First-principles data

When TiV3 (Cmcm) is calculated with HSE06 (remark: doubtful: it includes the strain energy of another functional's geometry), the formation energy from the elements is 0.1 eV/atom.

We ran PET-MAD-S 1.6 (machine-learned potential) on MgCu2SiS4 (Pmn21) (+1% biaxial strain in the (001) plane) and found that its volume per atom is 19 Å3/atom. When unstrained MgCu2SiS4 (Pmn21) is measured, the volume is 18.83 Å³/atom (293 K, diffraction).

We ran PET-OMat-S (machine-learned potential) on Li3TaS4 (P-43m) and found that its formation energy from the elements is -1.2 eV/atom.

When InGeCrF6 (P3) (uniaxial strain ∥ [11-20]: +1.5%) is calculated with rVV10, the frequency of the lowest Γ-point optical mode (negative values denote imaginary frequencies) is 50.51 cm^-1.

We ran r2SCAN on PtRh4Ti5 (P4/mmm) and found that its DOS near E_F (about ±0.2 eV) is 1.123 states/eV per atom.

When Mg4La (I4/m) is calculated with PBEsol, the formation energy from the elements is 0.0 eV/atom.

We ran PBEsol on Nb2W3Cr4 (P-3m1) and found that its volume per atom is 14 Å3/atom.

When InScAl3N5 (R3m) is calculated with PBE0, the computed E_g (direct) is 3.385 eV.

We ran r2SCAN+D3(BJ) on AlCl3 (R-3) (at a pressure of 4.5 GPa) and found that its frequency of the lowest Γ-point optical mode (negative values denote imaginary frequencies) is 138.4 cm^-1.

We ran r2SCAN on Cs2MgPbTe4 (I-42m) (remark: doubtful) and found that its low-frequency dielectric constant is 10.

We ran r2SCAN on SrZn2GaSi (I4mm) (+2.4% strain along [100], no Poisson relaxation) and found that its avg. NN distance r_NN is 2.684 Å, its shortest Ga–neighbor distance in the first coordination shell is 2.492 Å and its longest Ga bond length in the first coordination shell is 2.614 Å.

When TiMn2S6 (P-3m1) is calculated with HSE06, the maximum site-projected spin moment is 3.418 μ_B.

We ran HSE06 on Ti2InN (R3m) (in the Hf2InN lattice) and found that its frequency of the lowest Γ-point optical mode (negative values denote imaginary frequencies) is 61.57 cm^-1.

When SrNi2In2 (I4/mmm) is calculated with HSEsol, the DOS near E_F (about ±0.2 eV) is 0.503 states/eV per atom.

We ran PBEsol on Zr2NbPd (P4/mmm) and found that its frequency of the lowest Γ-point optical mode (negative values denote imaginary frequencies) is 115.7 cm^-1, its phonon-induced electrical resistivity parallel to the basal plane at room temperature is 22.89 μΩ cm, its c-axis electron-phonon resistivity at room temperature is 31.28 μΩ cm, its EPC constant λ is 0.509 and its electron mean free path (EMFP) at room temperature is 4.564 nm.

When AuSnSb (P3m1) (at a pressure of 1.5 GPa) is calculated with HSE06, the frequency of the lowest Γ-point optical mode (negative values denote imaginary frequencies) is 91.91 cm^-1.